{"compound": "PbHgTh2N2", "space_group": "P4mm", "method": "r2SCAN meta-GGA", "energy of formation [eV per atom]": -1.33}
{"compound": "NaTaO3", "space_group": "R-3", "method": "r2SCAN meta-GGA", "net moment [μB per atom]": 0.00}
{"compound": "Mo5N6", "space_group": "P63/mcm", "system": "(10-12) surface", "method": "r2SCAN meta-GGA", "surface energy [J/m²]": 2.11}
{"compound": "Y2AlSi2", "space_group": "Immm", "method": "r2SCAN meta-GGA", "energy of formation [eV per atom]": -0.77}
{"compound": "SnS, doped with 10^18.6 cm⁻³ Na, grown at 400 °C with anion share 1", "method": "HSE (33% exact exchange) defect energies in mass action", "log10 of the holes per cm³": 18.82, "log10 of the compensating charge per cm³": 12.68, "log10 of the solubility per cm³": 19.45, "supersaturation [eV]": -0.206}
{"compound": "Sc2PoO2", "space_group": "I4/mmm", "method": "r2SCAN+rVV10", "volume [Å³ per atom]": 16.7}
{"compound": "ZrIrSb", "space_group": "F-43m", "method": "an optimally tuned hybrid with spin-orbit coupling", "computed band gap [eV]": 1.75, "measured": "optical gap 1.9 eV (diffuse reflectance)"}
{"compound": "ordered Cs0.5Rb0.5CoO2", "space_group": "I-4", "method": "r2SCAN+U", "volume [Å³ per atom]": 17.2}
{"compound": "ZnAl", "space_group": "P4/mmm", "method": "r2SCAN meta-GGA", "volume [Å³ per atom]": 15.2}
{"compound": "CsPb5F11", "space_group": "Cm", "system": "element: F, temperature: 800, vacancies: 0", "method": "PET-MAD corrected by r2SCAN, by classical dynamics", "log10 of F's tracer diffusion coefficient (or its upper limit) at 800 K in the perfect crystal, in dynamics under a potential corrected by DFT [cm²/s]": -4.63, "log ionic conductivity of F (or its upper limit) at 800 K in the perfect crystal [log₁₀ of S/cm]": 0.46}
{"compound": "HfCoGa5", "space_group": "P4/nmm", "method": "r2SCAN meta-GGA", "volume [Å³ per atom]": 15.5}
{"compound": "PbThI6", "space_group": "R-3", "system": "substitutional Tl impurity at the Pb site (TlPb)", "method": "r2SCAN+rVV10", "room-temperature width of the emission band [eV]": 0.35, "defect's Huang-Rhys factor": 27.3}
{"compound": "2H-CdI2", "space_group": "P-3m1", "method": "r2SCAN+rVV10", "net moment [μB per atom]": 0.00}
{"compound": "Ca2Ni4Al9Si5", "space_group": "P-3m1", "method": "r2SCAN meta-GGA", "density [g/cm³]": 3.41, "energy above competing phases [meV/atom]": 34, "cohesive energy [eV/atom]": 4.38, "states at Fermi level [per eV per atom]": 0.13}
{"compound": "La2Pt2InGe2Sb", "space_group": "Immm", "method": "r2SCAN meta-GGA", "net moment [μB per atom]": 0.00}
{"compound": "Hf2CoCu", "space_group": "Fm-3m", "method": "r2SCAN meta-GGA", "net moment [μB per atom]": 0.12}
{"compound": "Ba2Rh (010)", "space_group": "Cmcm", "method": "DFT (PBE)", "work function [eV]": 2.47}
{"compound": "GdPt3Ge", "space_group": "P4mm", "method": "r2SCAN meta-GGA", "largest atomic moment [μB]": 7.02, "magnetisation [T]": 0.00, "size of the spin polarisation at Fermi level [%]": 0.0, "lead of parallel spins over the best other order [meV per magnetic atom]": -5}
{"compound": "Cu3Sb4S8 (001)", "space_group": "Pm", "method": "DFT (PBE)", "surface energy [J/m²]": 0.10}
{"compound": "ZrNF", "space_group": "P2_1/c", "method": "HSE06 hybrid DFT", "computed least direct gap [eV]": 3.77}
{"compound": "hexagonal boron nitride with substitutional carbon at B(0,0), B(1,0), B(1,1), N(0,-1), N(0,0) and N(1,1), oxygen at N(2,1) and beryllium at B(1,-1) under an applied strain of (+3%, −1%)", "method": "ΔSCF with r2SCAN (spin-purified singlet)", "zero-phonon line [eV]": 2.172}
{"compound": "TaWB2", "space_group": "Amm2", "system": "H interstitial (H_i)", "method": "r2SCAN meta-GGA", "binding energy of one added H atom [eV]": -1.42, "volume that one added H atom takes up [Å³]": 2.5, "change of the cell's net moment with one H atom added [μB]": 0.00}
{"compound": "PbF2", "space_group": "Fm-3m", "system": "(110) surface", "method": "r2SCAN meta-GGA", "surface energy [J/m²]": 0.29}
{"compound": "IrPtSi3 (110)", "space_group": "Pnma", "method": "r2SCAN meta-GGA", "work function [eV]": 4.82}